Simulation summary

## CdH2O2, sheet
PBEsol results
remark: doubtful
harmonic mean of the directional hole effective masses: 1.193 m_0

## trigonal CrMoCN [P3m1], -1% biaxial strain in the (0001) plane
HSE06 results
largest atomic spin magnetic moment: 1.477 μ_B

## cubic La3GdPt4Bi4 [P-43m]
PBE results
magnetization M: 0.6 Bohr magnetons per atom

## GeBiGaTe4, nanosheet
MACE-MPA-0 (machine-learned potential) results
ΔEf: -0.2 eV per atom

## rhombohedral Ta3Ti2V2C7 [R-3m], +0.75% biaxial strain in the (11-20) plane
PET-MAD-S 1.6 (machine-learned potential) results
atomic volume: 10 Å3/atom

## PbSi2C3 [Imm2], +0.8% uniaxial strain along [010]
PET-MAD-S 1.6+D3(BJ) (machine-learned potential) results
atomic volume: 13 Å3/atom

## cubic perovskite LaAlO3, -0.5% biaxial strain in the (001) plane
PBEsol results
remark: doubtful
harmonic mean of the directional hole effective masses: 0.895 m_0

## tetragonal Ca2InPO2 [I4/mmm]
PBEsol results
atomic volume: 17 Å3/atom

## trigonal V2Pt2SSe7 [P3m1]
LDA results
calculated Eg: 0.0 eV

## epsilon-Ti2N [P42/mnm], +0.5% biaxial strain in the (001) plane
PBE results
cell parameter a: 4.979 Å
lattice parameter c: 3.028 Å
volumetric mass density: 4.855 g/cm³
mean distance to the closest neighbouring atom: 2.081 Å
shortest Ti–neighbor distance in the first coordination shell: 2.081 Å
longest Ti–X distance (X = first-shell neighbor): 2.092 Å
lab value: unstrained Ti2N (P42/mnm): density = 4.913 g/cm³ (X-ray density); unstrained Ti2N (rutile, P42/mnm): a = 4.945, c = 3.034 Å

## hexagonal NbSi2
PBEsol results
elastic tensor component C33: 470.2 GPa
elastic tensor component C44: 138.2 GPa
ν_VRH: 0.187
polycrystalline P-wave velocity: 8.201 km/s
vt (polycrystal): 5.086 km/s
Debye temperature ΘD from the average sound velocity: 686.7 K
lab value: C33 = 468 GPa (single crystal, resonant ultrasound spectroscopy), C44 = 145.3 GPa (single crystal, resonant ultrasound spectroscopy), Poisson's ratio = 0.18 (295 K, resonant ultrasound), Debye temperature = 579 K (calorimetric, low-temperature specific heat)

## orthorhombic BaTiO3, +1% uniaxial strain along [010]
PBEsol results
conduction-band effective mass: 0.73 m_0
lab value: unstrained BaTiO3 (P4mm): electron mass = 6.5 m_e